With DFT-PBEsol, we obtain for Y4Zn3In (R-3m) (+2% biaxial strain in the (11-20) plane) a mean atomic volume of 23 Å³/atom.
With DFT-PBEsol, we obtain for Mg2HgBeTe4 (P3m1) a computed energy gap of 0.8 eV.
Calculations on Cr2B3 (Cmcm, orthorhombic) ([100]–[001] shear strain: +3.6%) with DFT-PBEsol yield a computed energy gap of 0.0 eV.
With TPSS, we obtain for NbPtS2Se2 (Pm) a mean density of states in a window of roughly ±0.2 eV centred on EF of 0.511 states/eV per atom.
Calculations on Ag3CuRu2 (Amm2) with DFT (r2SCAN) (remark: doubtful: it includes the strain energy of another functional's geometry) yield a ΔHf of 0.6 eV per atom.
With DFT (r2SCAN), we obtain for Ca2AlGaN2 (P4mm, tetragonal) a mean atomic volume of 16 Å³/atom.
With MACE-MPA-0 (machine-learned potential), we obtain for Ti6CoPt (I4/mmm, tetragonal) (-2% biaxial strain parallel to (001)) an elastic strain energy of 4.633 meV/atom and an average in-plane normal stress (+ tensile, − compressive) of -2.375 GPa.
With GLLB-SC, we obtain for C3ClN (P21/m, monoclinic) (under an applied pressure of 4.5 GPa) a computed energy gap of 4.9 eV.
Calculations on Ba2Ga3Al4Ge (P-4m2) with PET-MAD-S 1.6 (machine-learned potential) (remark: without LO-TO splitting) yield a highest phonon wavenumber at q = 0 (without LO–TO splitting) of 282 cm^-1.
With PBEsol+DMFT, we obtain for BaFeSb2O6 (R3) a max. long-lived d moment (PM state) of 3.821 μB and a maximum short-time (τ = 0) d-shell moment of 3.849 μB.
Calculations on In2AlGaSe6 (P1, triclinic) (uniaxial strain ε = +2.25% along [001]) with SevenNet-0 (machine-learned potential) yield a mean atomic volume of 29 Å³/atom.
With SCAN, we obtain for MoCr4Al (F-43m) (+0.75% uniaxial strain along [110]) a mean density of states in a window of roughly ±0.2 eV centred on EF of 0.542 states/eV per atom.
Calculations on C6H9FO4 (P212121, orthorhombic) (under an applied pressure of 2 GPa) with HSE06+D3(BJ) yield a mean atomic volume of 8 Å³/atom. As measured, C6H9FO4 (P212121) at ambient pressure has a volume of 8.98 Å³/atom (150 K, diffraction).
With PET-MAD-S 1.6 (machine-learned potential), we obtain for Al5BN5P (Cm, monoclinic) (remark: without LO-TO splitting) a highest phonon wavenumber at q = 0 (without LO–TO splitting) of 917 cm^-1.
With MACE-MPA-0 (machine-learned potential), we obtain for Cu6S3Se2Te (R3m, rhombohedral) a ΔHf of -0.2 eV per atom.
Calculations on La2Co4MgZn (Amm2, orthorhombic) with DFT (r2SCAN) (remark: doubtful: it includes the strain energy of another functional's geometry) yield a ΔHf of 0.1 eV per atom.
Calculations on PbS2 (lead(IV) sulfide) (P4/nmm, tetragonal) (at the lattice parameters of NpS2) with PBEsol+SOC yield a mean density of states in a window of roughly ±0.2 eV centred on EF of 0.538 states/eV per atom.
Calculations on PuCu2Si2 (I4/mmm, tetragonal) with MACE-MPA-0 (machine-learned potential) yield a mean atomic volume of 16 Å³/atom.
With PBEsol+DMFT, we obtain for V4FeAl2O (P-3m1, trigonal) a max. long-lived d moment (PM state) of 0.509 μB, a maximum short-time (τ = 0) d-shell moment of 1.925 μB and a quasiparticle mass renormalisation of 1.502.
With DFT-PBEsol, we obtain for MgCd4Se5 (I-4) (remark: doubtful) a static εr of 10.
With DFT (r2SCAN), we obtain for Y3IrO (R-3c, rhombohedral) a mass density of 7.823 g/cm³, a nearest-neighbor distance averaged over all atoms of 2.463 Å, an a of 6.603 Å, a lattice parameter c of 16.02 Å and a mean distance between the yttrium site and the 2 closest atoms of 2.403 Å.
Calculations on Ni5TlAs (P4/mmm, tetragonal) with DFT (LDA) yield a mean atomic volume of 13 Å³/atom.
Calculations on C16H22N2O4S (P1) (at 2 GPa) with PBEsol+D3 yield a me* of 1.02 m₀.
With PET-MAD-S 1.6 (machine-learned potential), we obtain for Cd2Mg2Se3Te (P3m1) (remark: without LO-TO splitting) a highest phonon wavenumber at q = 0 (without LO–TO splitting) of 297 cm^-1.